Calculated properties

PBE+D3(BJ) predicts that FeOCl-type titanium nitride bromide ((001) in-plane biaxial strain of +0.75%) has an energy difference ΔE with respect to the unstrained lattice of 1.380 meV atom⁻¹ and an average in-plane stress (σ_xx + σ_yy)/2 (tensile > 0) of 1.683 GPa.
DFT (LDA) gives wurtzite indium(III) phosphide (space group P6_3mc, no. 186) a mean atomic volume of 24.9 A^3/atom. Experiment gives InP (F-43m) a volume of 25.27 Å³/atom (diffraction).
PET-OMat-S (machine-learned potential) predicts that rhombohedral ordered In0.4Ga0.6As0.6P0.4 (space group R3m, no. 160) (remark: without LO-TO splitting) has an ω_max(Γ) of 342 cm-1.
DFT-PBEsol predicts that orthorhombic CdSO4 (cadmium sulphate) (space group Cmcm, no. 63) has an enthalpy of formation of -1.45 eV per atom. Experimentally, CdSO4 (Pmn21) has a formation enthalpy of -933.2 kJ/mol (powder, standard thermochemical table).
DFT (LDA) predicts that ScInN2 (space group R-3m) (-2% biaxial strain in the (0001) plane) has a theoretical min. direct gap of 2.362 eV.
DFT-PBEsol gives hexagonal MoN2Zr (space group P-6m2, no. 187) a crystal density of 8.362 g/cm³, an average nearest-neighbour interatomic distance of 2.177 angstrom, a unit-cell parameter a of 2.978 angstrom, a c-axis length of 5.565 angstrom and an average distance from the Zr site to its 6 nearest neighbors of 2.287 angstrom.
rev-vdW-DF2 gives MnBi2P2I2 (space group R-3m) a largest local magnetic moment (spin contribution) of 4.064 μ_B.
DFT (LDA) predicts that rhombohedral ZnSiN2 (zinc silicon nitride) (space group R3m, no. 160) (remark: without LO-TO splitting) has an ω_max(Γ) of 1011 cm-1.
DFT-r2SCAN predicts that orthorhombic BaBrPPb (space group Pmm2, no. 25) has a theoretical min. direct gap of 1.220 eV.
DFT-PBE predicts that monoclinic La2LuO6Y (space group Pm, no. 6) (fixed La2YScO6 cell) (remark: doubtful) has an orientationally averaged effective hole mass (harmonic average) of 2.403 mₑ.
MACE-MPA-0 (machine-learned potential) gives In2GaAlO6 (space group P-6m2) (+1.2% biaxial strain in the (0001) plane) a mean atomic volume of 11.8 A^3/atom.
PET-MAD-S 1.6 (machine-learned potential) gives TiTaC2 (space group P63mc) an enthalpy of formation of -0.43 eV per atom.
DFT-PBE gives orthorhombic ordered SnZr0.5Ti0.5O3 (space group Amm2, no. 38) ((001) in-plane biaxial strain of -0.75%) an energy difference ΔE with respect to the unstrained lattice of 1.341 meV atom⁻¹ and an average in-plane stress (σ_xx + σ_yy)/2 (tensile > 0) of -1.840 GPa.
DFT-r2SCAN gives cubic Hf2N4Si (space group Fd-3m, no. 227) ((111) in-plane biaxial strain of +3%) an energy difference ΔE with respect to the unstrained lattice of 32.23 meV atom⁻¹ and an average in-plane stress (σ_xx + σ_yy)/2 (tensile > 0) of 14.55 GPa.
DFT-r2SCAN predicts that HfNbWC3 (space group P3m1) has a density of electronic states g(E) within roughly 0.2 eV on either side of the Fermi level of 0.339 states/eV per atom.
DFT-PBE predicts that tetragonal ordered Ta0.5Nb0.5VO5 (space group P4, no. 75) (remark: doubtful) has an orientationally averaged effective hole mass (harmonic average) of 1.624 mₑ.
DFT-PBE predicts that rhombohedral ordered TiGe0.25Si0.75 (space group R3, no. 146) has an enthalpy of formation of -0.50 eV per atom.
DFT-PBE gives anatase TiO2 (space group I41/amd) (remark: doubtful: it includes the strain energy of another functional's geometry) a ΔE (vs. Pbca phase) of -15.32 meV atom⁻¹.
MACE-MPA-0+D3(BJ) (machine-learned potential) predicts that tetragonal S2Sb2Te (space group I4_1md, no. 109) (remark: doubtful: it relaxed to a cell whose proportions differ from the given one's by over 8%; without LO-TO splitting) has an ω_max(Γ) of 336 cm-1.
r2SCAN+SOC predicts that trigonal Ca3SiTe (space group P3m1, no. 156) (fixed Ca3SiSe cell) has a theoretical bandgap energy of 0.69 eV.
MACE-MPA-0 (machine-learned potential) predicts that tetragonal S4WZr (space group I-4, no. 82) has a mean atomic volume of 26.6 A^3/atom.
DFT-PBE gives monoclinic GeO8Si2Zr (space group C2, no. 5) (remark: doubtful) an orientationally averaged effective hole mass (harmonic average) of 3.196 mₑ.
DFT (LDA) gives monoclinic ordered Nb0.25Ta0.75P (space group Pm, no. 6) (ε_[100] = -2.4%, uniaxial) a theoretical bandgap energy of 0.00 eV.
HSE06@PBE gives alpha-CsSnI3 (space group Pm-3m) (+2.4% uniaxial strain along [111], other dimensions held) a theoretical bandgap energy of 0.92 eV.
DFT-PBEsol gives monoclinic NbO8TiV2 (space group C2/m, no. 12) ((010) in-plane biaxial strain of +1.6%) a density of electronic states g(E) within roughly 0.4 eV on either side of the Fermi level of 0.477 states/eV per atom, a spin polarisation near the Fermi level of 89.85 % and a largest local magnetic moment (spin contribution) of 1.319 μ_B.
PET-MAD-S 1.6 (machine-learned potential) gives hexagonal La8Te (space group P-62m, no. 189) a mean atomic volume of 35.6 A^3/atom.
DFT-PBE gives tetragonal Al6CuPt2 (space group I4/mmm, no. 139) (remark: without LO-TO splitting) an ω_max(Γ) of 302 cm-1.
MS2 gives LiMg6GaO8 (space group P4/mmm) (+1% uniaxial strain along [110]) an electron effective mass of 0.42 mₑ.
rSCAN gives orthorhombic CoSi4Ti (space group Amm2, no. 38) (remark: doubtful: it includes the strain energy of another functional's geometry) an enthalpy of formation of -0.20 eV per atom.
DFT-r2SCAN predicts that rhombohedral Be3CdS2Te2 (space group R3m, no. 160) has an enthalpy of formation of -0.65 eV per atom.
DFT-PBE predicts that RuCo4Cu (space group C2/m) has a unit-cell parameter a of 8.477 angstrom, a lattice parameter b of 2.552 angstrom, a c-axis length of 7.088 angstrom, a crystal density of 9.569 g/cm³, an average nearest-neighbour interatomic distance of 2.500 angstrom and an interaxial angle β in the conventional cell of 115.0 deg.
DFT (LDA) predicts that hexagonal Ni2Ge (dinickel germanide) (space group P6_3/mmc, no. 194) (external pressure of 9 GPa) has a density of electronic states g(E) within roughly 0.2 eV on either side of the Fermi level of 0.564 states/eV per atom.